Calculated properties

1. Cs12Hg11CdSb12Se36 (Cm): HSEsol computed bandgap 1.6 eV
2. LaYO3 (111) (Ibca): r2SCAN VBM depth below vacuum 5.1 eV
3. Ga2GeO5 (Pnnm): G0W0@r2SCAN computed QP gap at the G0W0 level 5.40 eV
4. Cu2InAlSe2S2 (P1): r2SCAN+rVV10 magnetic moment 0.0 μB/atom
5. Zr6Cu7Zn16 (Fm-3m): r2SCAN magnetic moment 0.0 μB/atom
6. BaYPd8B2 (P6/mmm): RPA on RPBE's orbitals, for r2SCAN's lowest face surface formation energy calculated within the random-phase approximation (RPA) 1.38 J/m^2
7. Sr3Al2O6 (P21/c): HSE06 computed minimum direct band gap 5.65 eV; vs lab value: Sr3Al2O6 (Pa-3): band gap = 6.3 eV
8. Nd3ErO6 (R-3): r2SCAN heat of formation -3.7 eV/atom
9. Hf3TiO8 (I-42m): HSE06 computed bandgap 5.2 eV
10. PrEuPd4 (F-43m): r2SCAN density 10.15 g/cc, ΔE vs. competing phases 12 meV per atom, total density of states (TDOS) at EF 0.71 per eV per atom
11. LiRhSn4 (I4/mcm): r2SCAN+rVV10 V/N 21 Å^3/atom; vs lab value: volume = 20.55 Å³/atom (diffraction)
12. Nb5In2 (I4/mmm): r2SCAN compression modulus 146 GPa
13. La2GaN (Cmcm): r2SCAN V/N 23 Å^3/atom
14. Sc17GaIr6O36 (P1): r2SCANh heat of formation -3.0 eV/atom
15. Hf4NiGe4 (C2/m), (20-1) surface, no spin: r2SCAN E_surf 1.5 J/m^2
16. Co5Au3 (Cmmm): r2SCAN compression modulus 166 GPa